| compound | symmetry | functional | bulk modulus [GPa] | lab value |
|---|---|---|---|---|
| Ca2SnBiO6 | R3 | MACE-MPA-0 (machine-learned potential) | 116 | - |
| Hf2SiGeO8 | I-4m2 | r²SCAN | 234 | - |
| Ir3CoMn4 | I4/mmm | MACE-MPA-0 (machine-learned potential) | 223 | - |
| MoPtAu | Cmmm | PBEsol | 241 | - |
| Ge3SeTe2 | Immm | PET-OMAD-S (machine-learned potential) | 57 | - |
| sodium hexafluorotantalate (NaTaF6) | P42/mcm | r²SCAN | 31 | NaTaF6 (Fm-3m): bulk modulus 14.47 GPa (high-pressure powder diffraction) |
| Zn2Hg5Se3Te4 | R3m | Stillinger-Weber (force field) | 49 | - |
| rubidium tetrafluoromanganate(II) (Rb2MnF4) | I4/mmm | PBEsol | 44 | - |
| CsSrP | P4/nmm | HSE06 | 21 | - |
| IrZrLiSi | F-43m | HSE06 | 176 | - |
| Cr3N2 | R-3c | PBEsol | 332 | - |
| Mo6Ti7 | R-3m | SevenNet-l3i5 (machine-learned potential) | 169 | - |